DFT results

LDA (VWN) gives chalcopyrite AgAlSe2 (space group I-42d) a calculated smallest direct gap of 0.998 eV. Experiment gives it a band gap of 2.7 eV (powder, diffuse reflectance).

r2SCAN+D3(BJ)-ATM gives CaAuO2 (space group C2/m) a calculated smallest direct gap of 1.756 eV.

r2SCAN gives ZrGe3Si2N8 (space group R-3m) a lowest optical phonon at the zone centre (negative if imaginary) of 84.90 cm⁻¹, a mean lattice thermal conductivity at 300 K of 8.676 W/(m K), a lattice thermal conductivity across the c axis at 300 K of 8.083 W/(m K), a lattice thermal conductivity along the c axis at 300 K of 9.861 W/(m K) and a mean lattice thermal conductivity at 300 K with a single isotope of each element of 8.874 W/(m K).

PBEsol predicts that Sr4ZnAl (space group P4/mmm) has a shear modulus (Hill average) of 14.73 GPa, a Young's modulus (Hill average) of 35.64 GPa, an elastic constant C11 of 41.57 GPa, an elastic constant C12 of 10.79 GPa, an elastic constant C13 of 12.48 GPa and an elastic constant C33 of 30.67 GPa.

SevenNet-0 (machine-learned potential) gives LuGaF6 (space group R-3) a lowest optical phonon at the zone centre (negative if imaginary) of 45.05 cm⁻¹.

HSE06 gives BaNiO3 (space group P6_3mc) a calculated smallest direct gap of 3.281 eV.

r2SCAN gives Be2CdZnTe4 (space group P3m1) (remark: without LO-TO splitting) a highest zone-center phonon of 478 cm⁻¹.

LDA gives Ta5Mo3 (space group Im-3m) a density of states within about 0.2 eV of the Fermi level of 0.928 states/eV per atom.

HSE06 gives InAlPAs (space group Pmm2) a formation energy of -0.50 eV per atom.

r2SCAN gives Sr3CaS2O2 (space group Cmmm) an electron effective mass of 0.43 electron masses.

r2SCAN predicts that Mg6TiO8 (space group Fm-3m) (-0.75% [001] uniaxial strain) (remark: without LO-TO splitting) has a highest zone-center phonon of 673 cm⁻¹.

r2SCAN gives Ra2SrWO6 (space group C2/m) a mean distance from the Ra site to its 5 nearest neighbours of 2.923 Å.